Crystal	Space group	Case	Functional	Remark	Result	experiment
cubic boron nitride	-	-	LDA	-	volume 5.7 Å3/atom	volume 5.91 Å³/atom (diffraction)
Nb₈CN₇	C2/m	uniaxially strained by -0.5% along [100]	PET-OMAD-S (machine-learned potential)	-	E_strain 0.337 meV per atom; uniaxial stress σ (positive in tension) -2.062 GPa	-
HfZrO4	P-4m2	-1.5% uniaxial strain along [001], other dimensions held	GW (G₀W₀@PBE)	-	calculated band gap E_g 5.72 eV	-
Ni	Fm-3m	-	LDA	-	net spin moment 0.63 μ_B/atom	saturation moment per atom 0.604 μB (extrapolated to 0 K)
AgCuCoSn	Pmm2	-	PBEsol	-	near-Fermi-level density of states (DOS, window half-width ≈ 0.2 eV) 0.460 states/eV per atom	-
LaYSi₂O₇	C2	-	PBEsol	-	volume 13.6 Å3/atom	-
Mg₃CdS₂Se₂	P3m1	-	PBE	-	volumetric mass density 3.301 g cm⁻³; average nearest-neighbor distance 2.516 Å; a-axis lattice constant 4.175 Å; c 13.58 Å; average distance from the Mg site to its 4 nearest neighbors 2.542 Å	-
PbCdAs₂	P4̄m2	pressure: 2 GPa	LDA	doubtful	near-Fermi-level density of states (DOS, window half-width ≈ 0.2 eV) 0.167 states/eV per atom	-
CuFe₅Se₆	R3̄	same cell size and shape as Mn₅CuSe₆	PBE	-	near-Fermi-level density of states (DOS, window half-width ≈ 0.4 eV) 1.211 states/eV per atom; spin polarisation of the electronic states near the Fermi level -39.27 %; maximum local spin moment 3.048 Bohr magnetons	-
MnK₆Te₄	P6₃mc	ferromagnetic order	SCAN	-	maximum local spin moment 4.239 Bohr magnetons	-
gold(I) bromide (AuBr)	P4₂/ncm	biaxial ε_∥ = +1.6%, (001) plane	GW (G₀W₀@PBE)	-	calculated direct gap E_g,dir 2.666 eV	-
Cd₅S₂Se₂Te	I4̄m2	-	PBEsol+D3	-	electron effective mass m* 0.08 m₀	-